First-principles data

At the r2SCAN+rVV10 level, Ho₂(SO₄)₃ in Pbcn shows a volume of 15.7 A^3/atom.
At the r2SCAN+U level, Li₂NiFe₂O₅ in C2/c shows a density of 4.91 g cm⁻³ and a signed distance to the hull of all other phases (positive above) of 4 meV/atom.
According to hybrid DFT (HSE06), Ag₂PaSbO₆ in R3 has a computed energy gap of 2.86 eV.
In experiments on PtGa2 (Fm-3m), the volume is 17.21 Å³/atom (diffraction). According to DFT (r2SCAN), PtGa₂ in Pnma has a volume of 16.0 A^3/atom.
According to r2SCAN+rVV10, Ni2Ir2S5 in Cm has a formation energy of -0.50 eV per atom.
In experiments on TiO2 (anatase, I41/amd), the ionisation energy is 7.3 eV (valence band maximum relative to vacuum). At the DFT (r2SCAN) level, a (011)-oriented titania surface in Pnma shows an ionization potential (IP) of 8.17 eV.
At the DFT (r2SCAN) level, Ti₅VCrBi in P4/mmm shows a bulk modulus of 99 GPa.
According to DFT (r2SCAN), CaCuMgVSe₄ in Pnma (remark: the magnetic order is undecided) has a net magnetic moment μ of 0.25 μB/atom.
At the r2SCAN+rVV10 level, ScAg₃GaBi₃ in P4mm shows a net magnetic moment μ of 0.00 μB/atom.
According to DFT (r2SCAN), SrZr₂VN₅ in Pnma has a formation energy of -1.56 eV per atom.
At the DFT-PBEsol level, Y₂Fe₃Ru in R3̄m shows a formation energy of -0.13 eV per atom.
At the DFT (r2SCAN) level, BaZn₄ in I4/mmm (treated as non-magnetic) shows a volume of 22.0 A^3/atom.